Calculated properties

| Crystal | Space group | Case | experiment | Theory | Remark | Result |
|---|---|---|---|---|---|---|
| In2SeS | P3m1 | - | - | r2SCAN+D3(BJ) | doubtful: it includes the strain energy of another functional's geometry | energy of formation -0.71 eV per atom |
| rutile germanium oxide | P4_2/mnm | neutral vacancy on the germanium sublattice, 24-atom cell, Ge-rich | - | PET-OMat-S (machine-learned potential) | - | defect formation energy 10.98 eV |
| Re2NbTaSi8 | P-1 | - | - | PET-OMAD-S (machine-learned potential) | - | transverse speed of sound in a polycrystal 4.009 km/s; elastic Debye temperature 553.2 K |
| CdPbSSe | R3m | neutral S-on-Pb antisite, 28-atom cell | - | HSE06 | - | calculated widest gap near the Fermi level 1.293 eV; calculated gap between filled and empty levels 1.293 eV |
| FeLaSi | P4/nmm | - | a = 4.11, c = 7.16 Å (tetragonal layered 111-type, powder X-ray diffraction) | PBEsol | - | lattice constant a 4.046 Å; lattice constant c 7.024 Å; density 6.437 g/cm³; mean distance to the nearest neighbour 2.530 Å; shortest distance between two atoms 2.303 Å |
| SnSi5C6 | P3m1 | antimony-for-silicon substitution (site 2 of 5), 1 in 20 | - | PBEsol | - | lattice constant a 3.183 Å; lattice constant c 15.65 Å; mean distance from the doped site to its 4 nearest neighbours 2.083 Å; change in volume per atom 1.626 % |
| GeSi11 | P-4m2 | neutral vacancy on the germanium sublattice, 48-atom cell | - | r²SCAN | doubtful | net spin moment of the cell 0.497 μB; largest spin moment on one atom 0.034 μB |
| C2Si | P3m1 | (11-20)-oriented surface, 8.8 Å film | - | non-SCC DFTB (tight binding) | - | surface energy 2.05 J/m² |
| ReMo2WS8 | Pm | two-dimensional (2D) nanosheet, 1 layer | - | PBE+D3(BJ) | - | mean distance to the nearest neighbour 2.390 Å; height between the outermost atoms 3.200 Å; lattice constant a 3.140 Å; lattice constant b 11.02 Å |
| NaZnF3 (sodium zinc fluoride) | Pnma | (001)-oriented surface, 8.1 Å film | - | PBEsol | - | calculated smallest direct gap 3.725 eV |
| NiRu3 | Pmmm | (110)-oriented surface, 4.3 Å film | - | PBEsol | - | density of states within about 0.2 eV of the Fermi level 1.242 states/eV per atom |
| L12 Al3Li | - | (111)-oriented surface, 11.6 Å film | - | PBEsol | - | work function 4.05 eV |
| Mg2Li3 | C2/m | (100)-oriented surface, 21.6 Å film | - | MACE-MPA-0 (machine-learned potential) | - | surface energy 0.70 J/m² |
| MnP-type platinum monogermanide | Pnma | (001)-oriented surface, 12.2 Å film | - | PBEsol | - | work function 4.65 eV |
| Nb3TaC4 | P-6m2 | - | - | RPBE | - | density of states within about 0.4 eV of the Fermi level 0.390 states/eV per atom |
| Sn3CGe2 | P3m1 | antimony-for-tin substitution (next to 4 Ge), 1 in 12 | - | PBE | - | density of states within about 0.4 eV of the Fermi level 0.198 states/eV per atom |
| W2NbTaO8 | Cmmm | - | - | PBE | doubtful: it includes the strain energy of another functional's geometry | energy of formation -2.19 eV per atom |
| MoWO6 | Pc | tantalum-for-tungsten substitution, 1 in 4 | - | LDA | doubtful: the cells may differ in a second way, such as a distortion that only some of them made, so their differences needn't come from the stated change | calculated widest gap near the Fermi level 1.374 eV |
| Ge (germanium) | Cmcm | - | - | HSE06@PBE | doubtful: the step to a band edge, which was taken from another method's bands, may not hold here | calculated band gap 0.66 eV |
| SrSnO3 (strontium stannate) | R-3 | vanadium-for-tin substitution, 1 in 6 | - | PBEsol | - | net spin moment of the cell 1 μB; largest spin moment on one atom 0.913 μB |
| BeCdSeTe | P3m1 | (11-20)-oriented surface, 6.2 Å film | - | PBE+D3(BJ) | - | electron affinity 3.60 eV |
| SnGeSSe | Pmc21 | - | - | LDA | - | bulk modulus 42 GPa |
| ScTaO4 (scandium tantalate) | Cmmm | neutral vacancy on the scandium sublattice, under -3% of biaxial strain in the (100) plane ({110} on the underlying tetragonal axes), 24-atom cell | - | PBEsol | - | mean outward shift of the defect site's first shell of neighbours 0.080 Å; largest shift of a host atom 0.821 Å |
| Ir2Co | C2/c | (001)-oriented surface, 10.8 Å film | - | PBEsol | - | mean distance to the nearest neighbour 2.576 Å; distance between the film's outermost nuclei 8.581 Å; shortest distance between two atoms 2.559 Å |